First-principles data

Crystal & Symmetry & observed & Theory & Result \\
\hline
AlCmO3 & #167 & - & r2SCAN & largest spin magnetic moment in an atom-centered sphere 6.44 μB \\
GdGa2 & P6/mmm & - & r2SCAN & largest spin magnetic moment in an atom-centered sphere 7.17 μB \\
RuMnV4 & #65 & - & r2SCAN & largest spin magnetic moment in an atom-centered sphere 1.89 μB \\
PtCuAg2O4 & #10 & - & r2SCAN+U & largest spin magnetic moment in an atom-centered sphere 0.61 μB \\
Sc3Mn3S8 & #12 & - & r2SCAN & largest spin magnetic moment in an atom-centered sphere 4.14 μB \\
MgRu2O6 & P42/mnm & - & r2SCAN & largest spin magnetic moment in an atom-centered sphere 1.26 μB; energy of the most stable non-altermagnetic spin configuration with respect to the most stable altermagnetic one -92 meV per magnetic atom \\
Al9Mn3Ca & #12 & - & r2SCAN & largest spin magnetic moment in an atom-centered sphere 2.83 μB \\
wurtzstannite MnCu2GeS4 & - & ordered moment = 4.3 μB (for Mn, neutron diffraction) & r2SCAN & largest spin magnetic moment in an atom-centered sphere 4.15 μB; energy of the most stable non-altermagnetic spin configuration with respect to the most stable altermagnetic one -5.4 meV per magnetic atom \\
MgYCa & #107 & - & r2SCAN & largest spin magnetic moment in an atom-centered sphere 0.21 μB \\
Ca2NiTeO6 & P21/c & - & r2SCAN+U & largest spin magnetic moment in an atom-centered sphere 1.71 μB; energy of the most stable non-altermagnetic spin configuration with respect to the most stable altermagnetic one -0.3 meV per magnetic atom \\
HgCu2Tl3F9 & #5 & - & r2SCAN+U & largest spin magnetic moment in an atom-centered sphere 0.79 μB; energy of the most stable non-altermagnetic spin configuration with respect to the most stable altermagnetic one -5.6 meV per magnetic atom \\
K6MnTe4 & P63mc & - & r2SCAN+rVV10 & largest spin magnetic moment in an atom-centered sphere 4.40 μB; avg. spin splitting (VBM − 1 eV to VBM) 0.004 eV; average spin splitting in the lowest 1 eV of unoccupied states 0.003 eV; energy of the most stable non-altermagnetic spin configuration with respect to the most stable altermagnetic one 0.2 meV per magnetic atom \\
Ni2CdTl3F9 & #164 & - & r2SCAN+U & largest spin magnetic moment in an atom-centered sphere 1.75 μB \\
Ir4MnCa2P3 & #115 & - & r2SCAN & largest spin magnetic moment in an atom-centered sphere 3.34 μB \\
OsSrRa2O6 & #87 & - & r2SCAN & largest spin magnetic moment in an atom-centered sphere 0.87 μB \\
Co2TlKCl6 & #15 & - & r2SCAN+U+rVV10 & largest spin magnetic moment in an atom-centered sphere 2.57 μB; energy of the most stable non-altermagnetic spin configuration with respect to the most stable altermagnetic one -0.1 meV per magnetic atom \\